Calculated properties

PET-OMat-S (machine-learned potential) gives the Co-Cu-Al compound Co₃CuAl₃ (space group R3m, rhombohedral) a bulk modulus of 133 GPa.
MACE-MPA-0 (machine-learned potential) predicts that Fe5In (space group Cmmm) (remark: without LO-TO splitting) has a highest-frequency Γ mode without LO–TO splitting of 280 cm^-1.
DFT-PBEsol predicts that the Fe-Co-Pt compound Fe₅Co₄Pt (space group P4/mmm, tetragonal) (uniaxial [001] strain of +2.4%) has a unit-cell parameter a of 2.725 Å, a unit-cell parameter c of 15.47 Å, a crystal density of 10.27 g/cc, a mean nearest-neighbour distance of 2.444 Å, a minimum distance from Pt to its nearest neighbors of 2.667 Å and a maximum distance from Pt to its first-shell neighbors of 2.725 Å.
rev-vdW-DF2 predicts that La2GeCl2 (space group R-3m) (+2.4% biaxial strain in the (0001) plane, other dimensions held) has a theoretical minimum direct band gap of 0.627 eV.
DFT-PBEsol gives B₆NAs₅ (space group Pmm2, orthorhombic) a mean atomic volume of 12.2 Å³ per atom.
LDA (VWN) gives hafnium telluride (Hf₅Te₄) (space group I4/m, tetragonal) (shear strain of +3% between the [001] and [100] directions) a mean density of states in a window of roughly ±0.2 eV centred on E_F of 0.561 states/eV per atom.
BEEF-vdW gives the Au-Sn compound Au₄Sn (space group I4/m, tetragonal) a mean density of states in a window of roughly ±0.2 eV centred on E_F of 0.370 states/eV per atom.
DFT (r2SCAN) gives the Ti-Rh-Zn-Cu compound Ti₂Rh₂ZnCu (space group C2/m, monoclinic) a mean density of states in a window of roughly ±0.2 eV centred on E_F of 0.625 states/eV per atom.
rVV10 predicts that C₁₄H₆Mn₂O₆ (space group P1̄, triclinic) (under 1.5 GPa) has a mean atomic volume of 10.7 Å³ per atom. Experimentally, C14H6Mn2O6 (P-1) at ambient pressure has a volume of 12.14 Å³/atom (150 K, diffraction).
DFT (r2SCAN) gives lanthanum chromium silicide (LaCr₂Si₂) (space group I4/mmm, tetragonal) (uniaxial [110] strain of -1.6%) a mean density of states in a window of roughly ±0.2 eV centred on E_F of 0.446 states/eV per atom, a largest local spin magnetic moment μ_spin of 3.429 Bohr magnetons, an elastic strain energy of 2.419 meV/atom and a tension-positive uniaxial stress of -2.626 GPa.
DFT-PBEsol predicts that Fe2Co (space group P-3m1) (+1.2% biaxial strain in the (0001) plane) has a mean atomic volume of 11.2 Å³ per atom.
DFT-PBEsol predicts that the Ru-Fe-Ir compound RuFeIr₄ (space group Pmmm, orthorhombic) (remark: doubtful) has an E_MAE (easy axis > 0) of -0.271 meV/atom and a magnetocrystalline anisotropy energy density (positive for an easy axis) of -3.221 MJ/m³.
DFT (LDA) predicts that the Ni-Pd-In-Bi compound NiPd₃InBi (space group P3m1, trigonal) (lattice fixed to that of NiCu₃InBi) has a mean density of states in a window of roughly ±0.2 eV centred on E_F of 0.421 states/eV per atom.
DFT (r2SCAN) gives HgGaAlSe₃Te (space group P1, triclinic) a θ_D^el of 204.4 K.
DFT (r2SCAN) gives Cd₃Hg₃S₂Te₄ (space group P3m1, trigonal) a bulk modulus of 44 GPa.
SevenNet-0 (machine-learned potential) gives Li₂CdSiSe₄ (space group I4̄2m, tetragonal) a lowest optical-branch frequency at the BZ center (negative for an imaginary mode) of 54.33 cm^-1.